| crystal | symmetry | case | method | incompressibility [GPa] | experiment |
|---|---|---|---|---|---|
| NZr | Fm-3m | using the InN cell parameters | r²SCAN | 217 | unstrained NZr (Fm-3m): bulk modulus 248 GPa |
| B2 MnNi | Pm-3m | - | PET-OMat-S (machine-learned potential) | 162 | - |
| In3Te4 | Fd-3m | - | PBEsol | 42 | - |
| GeN2Zn | P3m1 | - | revPBE+D3(BJ) | 141 | - |
| cubic perovskite GeO3Pb | - | - | MACE-MPA-0 (machine-learned potential) | 172 | bulk modulus 196 GPa (powder, Birch-Murnaghan fit to diamond-anvil-cell P-V data) |
| Ge2PdSrZn | I-4m2 | - | PET-OMat-S (machine-learned potential) | 65 | - |
| ordered NiGe0.5Si0.5 | Pmm2 | - | PET-OMat-S (machine-learned potential) | 151 | - |
| vacancy-ordered double perovskite Cl6Rb2Sn | - | - | r²SCAN | 15 | - |
| InLiNiZr2 | Cmmm | - | PBE | 76 | - |
| ordered Ge0.2Si0.8C | R3m | - | PET-MAD-S 1.6 (machine-learned potential) | 202 | - |
| In4S2SeTe | P3m1 | - | LDA | 34 | - |
| CuAu-ordered In0.5Ga0.5Sb | - | - | PBEsol | 48 | - |